Calculated properties

NiCu$_2$ intermetallic (P$\bar{3}$m1, No. 164), +2.25% uniaxial strain along [11-20] | HSE | DOS within ~0.2 eV of E$_F$ 0.381 states/eV per atom | average Fermi velocity 7.266 10⁵ m/s | E$_{strained}$ − E$_{unstrained}$ 1.715 meV atom⁻¹ | uniaxial normal stress (compression negative) 2.725 GPa
Rb$_2$MgO$_2$ (rubidium magnesium oxide) (Ibam, No. 72) | r²SCANh | theoretical E$_g$ (direct) 4.368 eV
Sc$_4$PbGe$_3$ (scandium lead germanide) (Cm, No. 8) | GGA-PBEsol | DOS within ~0.4 eV of E$_F$ 0.546 states/eV per atom | highest zone-center phonon frequency of the computed cell 274.6 1/cm | ScPb–ScGe mixing energy (Cmcm endmembers as reference) 65.86 meV atom⁻¹
hexagonal delafossite CuScO$_2$, +2% uniaxial strain along [0001], other dimensions held | GLLB-SC | theoretical E$_g$ (direct) 4.563 eV; vs measured: unstrained CuScO2 (3-layer polytype, R-3m): optical gap = 3.88 eV (powder, UV-vis absorption spectra)